Calculated properties

1. Ba3 Fe2 O5 S1 (#123): DFT-PBEsol magnetic moment 0.7 μB per atom
2. Cr1 Ni1 Se2 (#164): WC magnetic moment 0.6 μB per atom
3. Al1 Bi2 Fe1 O6 (#146): BLYP magnetic moment 0.5 μB per atom
4. Mn2 O8 V3 (#186): PBE+U magnetic moment 1.0 μB per atom
5. Al3 Co1 Cu2 (#123): DFT-PBEsol magnetic moment 0.1 μB per atom
6. Ga6 Gd2 In2 Mn1 (#123): PBE+U magnetic moment 1.1 μB per atom
7. Li3Ni3AgO8 (R-3m): DFT-PBE magnetic moment 0.2 μB per atom
8. Ag2 Ge1 Mn1 Te4 (#121): DFT-PBE (remark: not the ground state) magnetic moment 0.6 μB per atom
9. dolomite-type MnB2SnO6: PBE+U magnetic moment 0.0 μB per atom; vs experiment: saturation moment per atom = 0.502 μB (powder, in a saturating field, 1.8 K, saturation magnetization in fields up to 14 T)
10. Ca1 Mn2 O3 (#11): PBE+U magnetic moment 0.0 μB per atom
11. Bi1 Dy1 Pt1 (#216): LDA+U magnetic moment 1.6 μB per atom
12. Re3Fe3Pt2 (Amm2), -3% uniaxial strain along [001]: DFT-PBEsol magnetic moment 0.4 μB per atom